First-principles data

- monoclinic LaTaO4 (space group P21/c): r²SCAN high-frequency dielectric constant ε∞ 4.72, lowest optical phonon frequency at Γ 30 cm^-1, highest phonon frequency at Γ with the non-analytical term correction 866 cm^-1 [experiment: electronic permittivity = 4.63 (monoclinic P21/c, ceramic, 300 K, infrared reflectivity fit)]
- Pb7Ti3O20 (space group Cmmm): r²SCAN high-frequency dielectric constant ε∞ 6.65, lowest optical phonon frequency at Γ 44 cm^-1, highest phonon frequency at Γ with the non-analytical term correction 697 cm^-1, average frequency of the IR-active modes 151 cm^-1
- Ba4SrO5 (space group R-3m): r²SCANh high-frequency dielectric constant ε∞ 3.66, lowest optical phonon frequency at Γ 44 cm^-1, highest phonon frequency at Γ with the non-analytical term correction 426 cm^-1
- Cs2Hf(BO3)2 (space group R-3m): r²SCAN high-frequency dielectric constant ε∞ 3.04, lowest optical phonon frequency at Γ 69 cm^-1, highest phonon frequency at Γ with the non-analytical term correction 1341 cm^-1